DFT results

compound & space group & system & functional & remark & result & lab value \\
\hline
C18H10Cl2Sb2O4 & P21/c, monoclinic & - & rVV10 & - & lowest optical phonon at the zone centre (negative if imaginary) 19.73 cm⁻¹ & - \\
1T-hafnium(IV) telluride & P-3m1, trigonal & - & LDA & - & volume 27 Å³ per atom & - \\
Zr3W2 & I4/mmm, tetragonal & [001] axis strained uniaxially by -1.6% & OFR2 & - & density of states within about 0.2 eV of the Fermi level 1.475 states/eV per atom; energy relative to the unstrained cell 1.620 meV/atom; uniaxial stress, positive in tension -1.306 GPa & - \\
Mg4Zn3CdSe8 & C2, monoclinic & [001] axis strained uniaxially by +4.5% & HSE06 & - & volume 26 Å³ per atom & - \\
LaAg2Sn2 & I4/mmm, tetragonal & - & HSE06 & doubtful: it includes the strain energy of another functional's geometry & energy of formation -0.5 eV per atom & - \\
NaInGeS4 & I-4, tetragonal & - & PBEsol & - & volume 26 Å³ per atom & - \\
SiS2 (silicon(IV) sulfide) & P6322, hexagonal & - & PBEsol0 & - & calculated band gap 3.3 eV & - \\
BaYCu2Pb2 & P-3m1, trigonal & - & r2SCAN & - & volume 26 Å³ per atom & - \\
CaPbSn2O6 & Pmm2 & at 6 GPa & PET-MAD-S 1.6 (machine-learned potential) & - & volume 13 Å³ per atom & - \\
Zn3NbAu4 & P4/mmm, tetragonal & - & PBEsol & - & lowest optical phonon at the zone centre (negative if imaginary) 42.82 cm⁻¹ & - \\
MgCu2SiSe4 & I-42m, tetragonal & - & PET-OMAD-S (machine-learned potential) & - & elastic constant C44 33.42 GPa; Poisson's ratio (Hill average) 0.346; longitudinal speed of sound in a polycrystal 4.459 km/s; transverse speed of sound in a polycrystal 2.164 km/s; elastic Debye temperature 260.2 K & - \\
In2GaAlN4 & Amm2, orthorhombic & [100] axis strained uniaxially by -1% & B3PW91 & - & onset of strong absorption (10 per μm) 3.289 eV; reflectance at 589 nm 17.90 %; refractive index at 589 nm 2.467; extinction coefficient at 589 nm 0.003; refractive index at 193 nm 2.613; extinction coefficient at 193 nm 0.731 & - \\
HfZr2S5Te & P1, triclinic & (001)-plane biaxial strain: +2%, cell clamped out of plane & HSE06+D3 & - & mean distance to the nearest neighbour 2.591 Å; shortest distance from Hf to its first shell of neighbours 2.540 Å; longest distance from Hf to its first shell of neighbours 2.556 Å & - \\
TiSSe & I212121 & +2% uniaxial strain along [010] & PBEsol & - & hole mass (harmonic mean over directions) 0.792 m_e; energy relative to the unstrained cell 0.235 meV/atom; uniaxial stress, positive in tension 0.298 GPa & - \\
FeB2 (iron diboride) & Pmmn, orthorhombic & - & PBEsol & - & volume 8 Å³ per atom & FeB2 (P6/mmm): volume 8.12 Å³/atom (diffraction) \\
Ca8BiAsTe4Br2 & C222, orthorhombic & - & PET-OMat-S (machine-learned potential) & - & bulk modulus 34 GPa & - \\
SrPb2N2 & P-3m1, trigonal & - & HSE06 & - & volume 21 Å³ per atom & - \\
VRuNiPt & Pmmm, orthorhombic & - & PBEsol & - & calculated band gap 0.0 eV & - \\
V2Al5Fe & Cmmm, orthorhombic & - & MACE-MPA-0 (machine-learned potential) & - & bulk modulus 117 GPa & - \\
ScSeCl7 & P1 & - & r²SCAN+D3(BJ) & - & density 2.442 g/cm³; mean distance to the nearest neighbour 2.259 Å; lattice constant a 6.406 Å; lattice constant b 8.290 Å; lattice constant c 9.862 Å; mean distance from the Sc site to its 4 nearest neighbours 2.346 Å & - \\
MgCdZn4O6 & P3, trigonal & (0001)-plane biaxial strain: +3%, cell clamped out of plane & LMBJ & - & calculated smallest direct gap 2.801 eV & - \\
B2 NiTi & Pm-3m & at 8 GPa & vdW-DF-cx & - & volume 13 Å³ per atom & NiTi (P21/m) at ambient pressure: volume 13.70 Å³/atom (diffraction) \\
tetragonal SrCuO2 & - & [001] axis strained uniaxially by -0.75% & HSE06 & - & calculated band gap 0.0 eV & unstrained SrCuO2 (phase not stated): optical gap 1.8 eV (charge-transfer gap) \\
W2Ni2AgAu & Imma, orthorhombic & - & PBEsol & - & density of states within about 0.4 eV of the Fermi level 0.513 states/eV per atom & - \\